First-principles data

Within HSE06 hybrid DFT, Bi1 Ce1 K1 O6 Sr1 (space group F-43m, cubic) is found to have a theoretical lowest direct bandgap of 3.69 eV. TbAgO2 (terbium silver oxide) (space group R-3m, rhombohedral) was studied in r2SCAN meta-GGA, where its cell volume per atom equals 16.7 Å³ per atom. Within DFT (PBE), Na2Pd intermetallic (space group P4/nmm, tetragonal) is found to have an enthalpy of formation of 0.05 eV/atom. Within r2SCAN+U, CoMnF4 (space group P2/m) is found to have an enthalpy of formation of -2.63 eV/atom. YBC3 (space group Pbam) was studied in DFT (PBE), where its energy above the lowest-energy combination of other phases equals 70 meV per atom, its E_coh equals 7.04 eV/atom and its Fermi-level density of states equals 0.16 per eV per atom. Within r2SCAN+rVV10, scheelite-type lutetium orthovanadate is found to have a cell volume per atom of 11.2 Å³ per atom. When LuVO4 (I41/amd) is measured, the volume is 12.80 Å³/atom (298 K, diffraction). Within HSE06 hybrid DFT, SrYb2F6 (strontium ytterbium fluoride) (space group P-6, hexagonal) is found to have a theoretical lowest direct bandgap of 2.10 eV. KMnO4 (space group I-42m) was studied in DFT (PBE), where its calculated density equals 2.27 g/cc and its E_coh equals 4.43 eV/atom. In the lab, KMnO4 (Pnma) shows a cohesive energy of 2203.8 kJ/mol (enthalpy of atomisation at 298.15 K). In the lab, KMnO4 (phase not stated) shows a density of 2.703 g/cm³ (orthorhombic). Within r2SCAN+U, MgV2O6 (space group I4/mmm) (no spin) is found to have a calculated density of 1.49 g/cc. Within r2SCAN+rVV10, Y3PS3 (space group R3c) is found to have a cell volume per atom of 20.8 Å³ per atom. Cu2V2O7 (space group Fdd2) was studied in r2SCAN meta-GGA, where its maximum altermagnetic spin splitting equals 0.11 eV, its avg. altermagnetic splitting ΔE_avg equals 0.015 eV and its stabilization energy of the best altermagnetic state over the best non-altermagnetic state equals 2.2 meV per magnetic atom. Ca4Gd2Mg3 intermetallic (space group I4/mmm, tetragonal) was studied in DFT (PBE), where its enthalpy of formation equals -0.06 eV/atom.